Compound; Space group; Case; Functional; Volume [Å³/atom]; measured
FeCrVO6; P42nm; -; PBE+U; 10.2; -
Fe3Co; C2/m, no. 12; -; MACE-MPA-0 (machine-learned potential); 11.8; -
InGaP2; C2/m, no. 12; -; PBE; 19.2; -
NbP; Fm-3m, no. 225; -; PET-OMAD-S (machine-learned potential); 15.9; -
Ga2InBAs4; P3m1, no. 156; -; r²SCAN; 21.8; -
TiHfSr2O6; Amm2, no. 38; -; MACE-MPA-0 (machine-learned potential); 13.4; -
Li2SiO3; Cmc2_1, no. 36; (001)-plane biaxial strain: -1.2%; r²SCAN; 9.6; unstrained Li2SiO3 (Cmc21): volume = 9.83 Å³/atom (298 K, diffraction)
orthorhombic MgSiN2; Pna2_1, no. 33; uniaxial strain ε = -2% along [100]; PBE; 10.7; -
Mg4SeTe3; P3m1; -; PBE; 32.5; -
WTa7; Im-3m, no. 229; (001)-plane biaxial strain: +3%; MACE-MPA-0 (machine-learned potential); 18.3; -
HfSi2; Fddd, no. 70; -; PBEsol; 15.8; HfSi2 (Cmcm): volume = 16.23 Å³/atom (diffraction)
WRb2Cl6; Fm-3m, no. 225; -; PBE; 29.7; volume = 27.42 Å³/atom (293 K, diffraction)
Ga4TeSe2S; R3m, no. 160; uniaxial strain ε = -1.5% along [11-20]; PBE+D3(BJ); 24.7; -
Si3Ge; P-4m2, no. 115; -; PBEsol; 20.6; -
InCdScO4; R3m, no. 160; (0001)-plane biaxial strain: +1.6%; SevenNet-l3i5+D3(BJ) (machine-learned potential); 14.2; -
AgGaS2; P-4m2; -; LDA; 20.4; AgGaS2 (I-42d): volume = 21.30 Å³/atom (diffraction)
MnP-type NiSi; -; -; LDA; 11.5; volume = 12.09 Å³/atom (diffraction)
VTaAsP; Imm2, no. 44; -; PET-OMat-S (machine-learned potential); 15.7; -
NbTe2; R3m; -; LDA; 24.6; NbTe2 (C2/m): volume = 26.20 Å³/atom (diffraction)
ilmenite-type SnMgO3; -; (0001)-plane biaxial strain: -1.5%; SevenNet-0+D3(BJ) (machine-learned potential); 11.3; -
BaSeO4; F-43m, no. 216; at 10 GPa; PBEsol; 15.7; BaSeO4 (Pnma) at ambient pressure: volume = 15.65 Å³/atom (diffraction)
Na3OCl; Pm-3m; -1% biaxial strain in the (111) plane; PBEsol; 17.8; unstrained Na3OCl (Pm-3m): volume = 18.18 Å³/atom (diffraction)
GaAlCo2; Fm-3m, no. 225; -; PET-OMat-S (machine-learned potential); 11.8; -
InCuClBr; Amm2, no. 38; -; optB88-vdW; 23.5; -
Al2GaP3; P3m1, no. 156; -; r²SCAN; 20.5; -
AlIn3Sc2N6; Amm2, no. 38; uniaxial strain ε = +3% along [010]; PBEsol; 11.7; -
MoWV2S8; P-6m2, no. 187; uniaxial strain ε = +2% along [1-100]; PBE+D3(BJ); 17.1; -
InGaPBi; R3m, no. 160; -; PBEsol; 28.3; -
Ru12Mo3W; Pmm2, no. 25; uniaxial strain ε = -2% along [001]; PET-OMat-S (machine-learned potential); 14.1; -
ε-InSe; -; (0001)-plane biaxial strain: +2%; PET-OMAD-S+D3(BJ) (machine-learned potential); 28.0; -
Be; P6_3/mmc, no. 194; (0001)-plane biaxial strain: +1.6%; PBEsol; 8.1; unstrained Be (P63/mmc): volume = 8.11 Å³/atom (diffraction)
Ca2VPtO6; C2/m; -; PET-OMat-S (machine-learned potential); 11.5; -